WC gives ZrRuNiSi₂ (F222) a calculated band gap of 0.00 eV.

PBEsol predicts that CoNiAsP (Pmm2) has a calculated band gap of 0.00 eV.

HSEsol predicts that TiWO₅ (Pmn2₁) has a calculated band gap of 2.40 eV.

HSE06 predicts that SnSb2Te4 (R-3m) has a calculated band gap of 0.28 eV.

HSE06@PBE predicts that Li₁₀PNCl₄ (Pm) has a calculated band gap of 2.01 eV.

HSE06 gives an atomically thin sheet of 1T-hafnium diselenide (P3̄m1) (2L) a calculated band gap of 1.10 eV. Experimentally, bulk HfSe2 (P-3m1) has a band gap of 1.1 eV.

HSE06@PBE gives the Ga₄AlPAs₄(010) surface (Cm) (slab thickness = 7.9 Å) a calculated band gap of 1.72 eV.

HSE06@PBE gives the hafnium germanate(100) surface (Cmmm) (slab thickness = 13.1 Å) a calculated band gap of 2.93 eV.

PBE gives the Re₃Co(101̄0) surface (P6₃/mmc) (slab thickness = 4.6 Å) a calculated band gap of 0.00 eV.

HSE06@PBE predicts that the CsCl-type cesium auride(110) surface (Pm3̄m) (slab thickness = 15.5 Å) has a calculated band gap of 1.54 eV. When bulk CsAu (Pm-3m) is measured, the band gap is 2.5 eV.

RPBE predicts that rutile HfO2 (P42/mnm) has a calculated band gap of 4.19 eV. When HfO2 (phase not stated) is measured, the band gap is 5.8 eV.

HSEsol predicts that HfTiSe₄ (Pc) (remark: doubtful: the step to a band edge, which was taken from another method's bands, may not hold here) has a calculated band gap of 0.55 eV.

SCAN predicts that In₁₀AlGaN₁₂ (I4̄2m) has a calculated band gap of 0.15 eV.

PBE gives the GeSiO₄(010) surface (Pmn2₁) (slab thickness = 17.3 Å) a calculated band gap of 3.07 eV.

PBE gives the GaAl₅N₆(101̄0) surface (P31m) (slab thickness = 4.7 Å) a calculated band gap of 1.90 eV.

LDA gives BiVC₂ (P3m1) a calculated band gap of 0.00 eV.

GW (G0W0 from PBE) gives ferroelectric lithium niobate (R3c) a calculated band gap of 5.00 eV. As measured, it has an optical gap of 3.7 eV (298 K).

SCAN predicts that the In₃Ga₂As₃Sb₂(112̄0) surface (R3m) (slab thickness = 4.4 Å) has a calculated band gap of 1.41 eV.

PBEsol predicts that the (001) surface of FeB (Cmcm) (5.9 Å film) has a calculated band gap of 0.00 eV. Experiment gives bulk FeB (Pnma) a band gap of 0 eV (a metal, no gap).

PBEsol gives CaMg₃Se₄ (Pm3̄m) a calculated band gap of 1.48 eV.

PBE predicts that a (001) slab of chlorargyrite (silver chloride) (slab thickness = 16.3 Å) has a calculated band gap of 1.02 eV. Measurements on bulk AgCl (Fm-3m) find a band gap of 3.2 eV (indirect).

r2SCAN+rVV10 predicts that the titanium aluminide(100) surface (P4/nmm) (slab thickness = 5.6 Å) has a calculated band gap of 0.00 eV. In the lab, bulk TiAl (phase not stated) shows a band gap of 0 eV (metallic, no gap).

r²SCAN gives Ba4Sn2TiNbO12 (I4/mmm) a calculated band gap of 0.00 eV.

LDA gives the (010) surface of In2GaAsP2 (Cc) (6.2 Å film) a calculated band gap of 0.51 eV.